Computed values

formula, space group, system, method, remark, calculated band gap [eV], experiment
Zn2SSe, P3m1, -, PBEsol, -, 1.43, -
GeSSe, P3m1, -, optB88-vdW, -, 0.00, -
Sn2STe, Cm, uniaxial strain ε = -1% along [100], PW91, -, 0.00, -
PdTe2, P-3m1, biaxially strained by -2% in the (0001) plane, PBEsol, -, 0.00, "unstrained PdTe2 (P-3m1): band gap = 0 eV (a metal, no gap)"
wurtzite AlSb, -, -, GW (G0W0 from PBE), -, 1.58, "AlSb (zincblende, F-43m): band gap = 1.6 eV (0 K)"
SiC, P3m1, -, PBEsol, -, 1.63, "SiC (hexagonal, P63mc): band gap = 2.86 eV (single crystal, 300 K, indirect, optical absorption)"
ZnCdGe2O6, R3, -, HSE06@PBE, -, 3.62, -
SnSi4Ge5, Cm, -, PBEsol, -, 0.24, -
hexagonal NiMg2, -, -, LDA (VWN), -, 0.00, -
GeC, P63/mmc, starting from the P63/mmc structure, r2SCAN, -, 1.24, -
Sb4S4BrI3, Pm, -, HSE06@PBE, "doubtful: the step to a band edge, which was taken from another method's bands, may not hold here", 2.21, -
B2NAs, Pm, strained +4.5% in shear between [001] and [010], optB88-vdW, -, 0.00, -
cubic PbHfO3, Pm-3m, started as Pm-3m, AM05, -, 2.43, "PbHfO3 (perovskite, Pbam): band gap = 3.4 eV (optical measurement)"
AlGa4As5, Imm2, -, PBEsol, -, 0.66, "Al0.2Ga0.8As (alloy, F-43m): band gap = 1.7 eV (film, host layers of quantum well solar cell)"
Hg2Pt, P4/mmm, uniaxial strain ε = -3% along [110], r2SCAN, -, 0.00, -
Ge5C, P-62m, "+2% (0001) biaxial strain, out-of-plane dimension fixed", GFN1-xTB (tight binding), -, 0.00, -
S, P3121, -, PBE+D3(BJ), -, 1.84, "S (orthorhombic, Fddd): band gap = 2.6 eV"
SnAu3, P-6m2, at 7.5 GPa, AM05, -, 0.00, -
IrCu3, Fm-3m, on the lattice of CoCu3, HSE06, "doubtful: the step to a band edge, which was taken from another method's bands, may not hold here", 0.00, -
GeBiSbTe4, -, ultrathin sheet, HSE06, -, 0.74, -
Sn2Ge2SeTe3, Cm, "uniaxial [001] strain of -3%, laterally clamped", PBEsol, -, 0.16, -
BiCsO2, C2/c, -, PBEsol0, -, 4.03, -
ZrHfSr2O6, Fm-3m, -, WC, -, 3.50, -
ZnBaO2, P3121, -, HSE06@PBE, -, 3.85, -